Calculated properties

We ran LDA on GaAl4P2As3 (I-4m2) (-0.75% uniaxial strain along [110]) and found that its atomic volume is 21.3 A^3/atom.
When ordered K$_{0.25}$Rb$_{0.75}$HPo (Imm2, No. 44) is calculated with GAM, the atomic volume is 36.3 A^3/atom.
We ran r2SCAN on ordered Ba$_{0.5}$Sr$_{0.5}$CaSn (Pmn2$_{1}$, No. 31) and found that its atomic volume is 36.6 A^3/atom.
We ran WC on BaAgI$_{2}$Br (C2, No. 5) (remark: doubtful: it relaxed to a cell whose proportions differ from the given one's by over 8%) and found that its atomic volume is 37.0 A^3/atom.
We ran r2SCAN+D3(BJ)-ATM on KRhF6 (R-3) and found that its atomic volume is 15.7 A^3/atom.
When Ra$_{2}$LaOsO$_{6}$ (Fm$\bar{3}$m, No. 225) is calculated with HSE06 (remark: not the ground state), the atomic volume is 16.2 A^3/atom.
When HfNiSi$_{4}$ (R$\bar{3}$m, No. 166) is calculated with PBEsol, the atomic volume is 15.2 A^3/atom.
We ran GFN1-xTB (tight binding) on SiN$_{2}$ (Pa$\bar{3}$, No. 205) (+0.5% uniaxial deformation along [110]) and found that its atomic volume is 7.7 A^3/atom.
When Al$_{2}$InP$_{3}$ (P6$_{3}$22, No. 182) (under biaxial strain of -1.2% in the (10$\bar{1}$0) plane) is calculated with r2SCAN, the atomic volume is 17.6 A^3/atom.
When YLuTa2O8 (C2) is calculated with MS0, the atomic volume is 12.1 A^3/atom.
When NaScO2 (R3m) is calculated with PET-OMAD-S (machine-learned potential), the atomic volume is 11.9 A^3/atom. When NaScO2 (R-3m) is measured, the volume is 11.77 Å³/atom (diffraction).
We ran PBEsol on Cu$_{2}$ZnBr$_{4}$ (P$\bar{4}$2m, No. 111) (pressurized to 1.5 GPa) and found that its atomic volume is 23.2 A^3/atom.
When Pb$_{4}$SnS$_{3}$Se$_{2}$ (Imm2, No. 44) (under biaxial strain of -2% in the (100) plane) is calculated with HSE06, the atomic volume is 26.6 A^3/atom.
We ran PBEsol on MnCuGa (P6$_{3}$/mmc, No. 194) and found that its atomic volume is 12.7 A^3/atom.
When IrPtGe$_{4}$ (P4/mmm, No. 123) is calculated with PBEsol, the atomic volume is 17.5 A^3/atom.
We ran r2SCAN on VMoSi$_{2}$C$_{4}$ (P3m1, No. 156) and found that its atomic volume is 11.1 A^3/atom.
When Au$_{3}$P$_{2}$ (P$\bar{4}$m2, No. 115) is calculated with MACE-MPA-0 (machine-learned potential), the atomic volume is 18.5 A^3/atom.
When NiWF6 (R-3) is calculated with r2SCAN+rVV10, the atomic volume is 12.2 A^3/atom.
When PbGa$_{2}$Te$_{4}$ (Cccm, No. 66) is calculated with PET-OMat-S (machine-learned potential), the atomic volume is 33.3 A^3/atom.
When PdSnF6 (R-3) (-0.75% biaxial strain in the (0001) plane) is calculated with PET-MAD-S 1.6 (machine-learned potential), the atomic volume is 14.0 A^3/atom.
When TlO (I4/mmm, No. 139) is calculated with PBEsol, the atomic volume is 20.2 A^3/atom.
When NaAsS2 (Pm) is calculated with PBEsol, the atomic volume is 21.7 A^3/atom. As measured, NaAsS2 (P21/c) has a volume of 23.13 Å³/atom (diffraction).
When double perovskite Sr2AlTaO6 (Fm-3m) (at 4 GPa) is calculated with vdW-DF-C09, the atomic volume is 11.6 A^3/atom.
When SiC (Cmmm, No. 65) (pressurized to 4 GPa) is calculated with rev-vdW-DF2, the atomic volume is 14.1 A^3/atom. When SiC (R3m) at ambient pressure is measured, the volume is 10.33 Å³/atom (diffraction).
When Ca$_{5}$As$_{5}$P$_{3}$ (Cm, No. 8) is calculated with LDA, the atomic volume is 22.9 A^3/atom.
When Cr$_{2}$O$_{3}$ (R$\bar{3}$c, No. 167) is calculated with PBEsol (remark: not the ground state), the atomic volume is 9.6 A^3/atom. When it is measured, the volume is 9.62 Å³/atom (diffraction).
When RbHS (P21/m) (-0.75% biaxial strain in the (010) plane) is calculated with r2SCAN+D3(BJ)-ATM, the atomic volume is 25.7 A^3/atom.
When BaCaMg6La4 (I4/mmm) is calculated with PET-OMat-S (machine-learned potential), the atomic volume is 32.8 A^3/atom.
When Hf$_{3}$MoRu$_{2}$ (P4/mmm, No. 123) is calculated with PBEsol, the atomic volume is 16.9 A^3/atom.
We ran LDA on Cd4SSeTe2 (P-42m) and found that its atomic volume is 29.6 A^3/atom.
We ran HSE06 on ordered InAs$_{0.4}$Sb$_{0.6}$ (Imm2, No. 44) and found that its atomic volume is 32.3 A^3/atom.
When BaCaZn (P4/mmm) is calculated with PBEsol, the atomic volume is 34.4 A^3/atom.